DFT results

InCuSc (P6₃/mmc) was studied in PBEsol, where its c33 equals 102.7 GPa, its c44 equals 49.44 GPa, its ħω_p (directional average) equals 5.321 eV, its in-plane Drude plasma frequency equals 4.366 eV, its intraband plasma frequency ω_p (E ∥ c) equals 6.841 eV and its bulk resistivity × MFP, directional mean equals 9.626 10⁻¹⁶ Ω m². Within revM11, Ba4SeTe3 (Cmmm) (+1.6% biaxial strain in the (001) plane) is found to have a calculated minimum direct band gap of 6.755 eV. NaLa2CsTe4 (P2/m) was studied in AM05, where its formation energy per atom equals -1.36 eV/atom. Within HSE06, ordered AlAs₀.₅Sb₀.₅ (I4̄2d) (+2.4% biaxial strain in the (001) plane) is found to have a calculated energy gap of 1.60 eV. In experiments on Zr3Au (Pm-3n), the volume is 20.64 Å³/atom (diffraction). A15 Zr3Au (Pm-3n) was studied in PBEsol, where its volume per atom equals 20.2 A^3/atom. SnCuSr (P4/nmm) was studied in r2SCAN+SOC, where its formation energy per atom equals -0.45 eV/atom. Sn₂Co (I4/mcm) (-1.5% uniaxial strain along [110]) was studied in HSE06, where its lowest zone-centre optic mode frequency (negative when imaginary) equals 101.0 cm^-1. Within MEAM (force field), NiMn₅ (P6̄2m) is found to have a Hill-averaged shear modulus G_H of 44.87 GPa, an aggregate Young's modulus Y (VRH) of 121.7 GPa, a c11 of 205.6 GPa, a c12 of 114.4 GPa, a c13 of 101.6 GPa and a c33 of 219.8 GPa. Within r2SCAN, PtRu₂Y₃ (P4/mmm) (on the lattice of Y3Ru2Ni) is found to have a mean nearest-neighbor separation of 2.913 Å and a mean distance d_avg of the 14 nearest atoms from the Pt site of 3.140 Å. GaAlCa₂O₅ (Cm) was studied in SCAN+rVV10, where its calculated energy gap equals 3.46 eV. Within PBEsol, TlNaSeTe (I2₁2₁2₁) is found to have an electron band mass of 0.15 m_e. As measured, Na2S (cubic, Fm-3m) has a formation enthalpy of -372 kJ/mol (298 K). Na2S (Pnma) was studied in LDA (remark: doubtful: it includes the strain energy of another functional's geometry), where its formation energy per atom equals -1.12 eV/atom. Within r2SCAN, In₂Ni₄Co₂BC (I4/mmm) is found to have a formation energy per atom of -0.08 eV/atom. When AlTi (P4/mmm) is measured, the formation enthalpy is -73 kJ/mol. AlTi (Cm) was studied in BEEF-vdW, where its formation energy per atom equals -0.31 eV/atom. Within PBEsol, Sn₂Ti₂Te₃SSe₄ (P1) (+1.2% shear strain between [010] and [001]) is found to have a lowest zone-centre optic mode frequency (negative when imaginary) of 25.43 cm^-1. B3P2Sb (Imm2) (+1.2% uniaxial strain along [100]) was studied in r2SCAN, where its E(ε) − E(0) equals 1.866 meV/atom and its σ (uniaxial, tension positive) equals 3.738 GPa.